Computed values

- Cs2RbGaCl6 (cesium rubidium gallium chloride) in P-1, no. 2, no spin: r²SCAN+U formation energy -1.9 eV/atom
- B1 rubidium chloride: DD-r²SCANH with spin-orbit coupling calculated Eg 8.7 eV [experiment: band gap 8.3 eV]
- thallium zirconium chloride in Fm-3m, no. 225: PBE atomic volume 30 Å3/atom
- Ni2Hf2Ta3O13 in Pm: PBE formation energy -2.6 eV/atom
- CrCs4P2Te in P2/m, no. 10: r²SCAN+rVV10 maximum local magnetic moment 1.67 Bohr magnetons, saturation magnetisation μ_0M_s 0.00 T, magnetic energy difference ΔE = E_other − EFM (lowest-energy other order) -38 meV per magnetic atom
- Cs2PbSnI6 in P312: HSE06 magnetic moment per atom 0.0 μB/atom
- Ba2TlSbO6 in R-3, no. 148: HSE06 calculated Eg 1.5 eV
- CsMnCrF6 (cesium manganese chromium fluoride) in P4122, no. 91: r²SCAN+U max. AM spin splitting 0.14 eV, avg. altermagnetic splitting ΔE_avg 0.025 eV, energy gain of the most stable altermagnetic configuration over the lowest non-altermagnetic one 0.8 meV per magnetic atom
- Ra2OSe in P4/nmm, no. 129: r²SCAN magnetic moment per atom 0.0 μB/atom
- Mn5PtSn2 intermetallic in P-4m2, no. 115: r²SCAN atomic volume 16 Å3/atom
- barium perchlorate in C2/m, no. 12: r²SCAN formation energy -0.7 eV/atom [experiment: Ba(ClO4)2 (phase not stated): formation enthalpy -806.7 kJ/mol (298 K)]
- Mn2BO6C in P1, no. 1: r²SCAN density 3.92 g/cc, energy above the convex hull of competing phases 22 meV/atom, E_coh per atom 5.74 eV/atom
- Y3Au3Sb4 in I-43d: r²SCAN atomic volume 24 Å3/atom [experiment: volume 23.66 Å³/atom (diffraction)]
- trevorite (nickel ferrite): r²SCAN+U maximum local magnetic moment 4.00 Bohr magnetons, saturation magnetisation μ_0M_s 0.46 T [experiment: ordered moment 4.73 μB (inverse spinel, for Fe, octahedral B site, neutron diffraction), saturation magnetisation 0.34 T (spinel, saturation)]
- Ag2RbPS4 in I-42m, no. 121: r²SCAN+rVV10 formation energy -0.6 eV/atom
- ScIrAs (scandium iridium arsenide) in P-62m, no. 189: r²SCAN atomic volume 16 Å3/atom
- OsNb4N3H2 in P-6m2: r²SCAN shear modulus μ 204 GPa, modulus of elasticity 503 GPa
- KNaMgTe2 (potassium sodium magnesium telluride) in Ima2, no. 46: PBE atomic volume 36 Å3/atom
- La2Pt3Ge5 (lanthanum platinum germanide) in Cmc21, no. 36: r²SCAN atomic volume 20 Å3/atom
- Ra3BaCo4O12 (radium barium cobalt oxide) in Pmm2, no. 25: r²SCAN+U (remark: the magnetic order is undecided) maximum local magnetic moment 0.98 Bohr magnetons, saturation magnetisation μ_0M_s 0.00 T, magnetic energy difference ΔE = E_other − EFM (lowest-energy other order) 0.0 meV per magnetic atom
- Zr3Ru4Si4 in Immm: PBE atomic volume 16 Å3/atom
- MnTi3S6 in R-3: r²SCAN+rVV10 magnetic moment per atom 0.3 μB/atom
- LiMnP (lithium manganese phosphide) in P4222, no. 93: r²SCAN magnetic moment per atom 0.0 μB/atom
- Rb5Te3 in I4/m: r²SCAN+rVV10 magnetic moment per atom 0.0 μB/atom
- YPaO4 in P4/mmm: HSE06 calculated Eg 4.1 eV
- ordered AgBr0.5Cl1.5 in R-3m, no. 166: r²SCAN magnetic moment per atom 0.0 μB/atom
- CrRhTe (chromium rhodium telluride) in F-43m, no. 216: PBEsol density 8.46 g/cc, total density of states (TDOS) at EF 0.79 per eV per atom
- CuCoF6 in Pnn2: r²SCAN formation energy -1.9 eV/atom
- Co2TiSi in Fm-3m, no spin: r²SCAN atomic volume 11 Å3/atom
- Cr4O8H3 in Pm, no. 6: PBE+U atomic volume 8 Å3/atom
- alpha-gallium oxyhydroxide: DD-r²SCANH with spin-orbit coupling calculated Eg 7.1 eV [experiment: GaO(OH) (Pnma): band gap 5.27 eV (film)]
- KAuTe (potassium gold telluride) in P63/mmc, no. 194: PBE+D3 magnetic moment per atom 0.0 μB/atom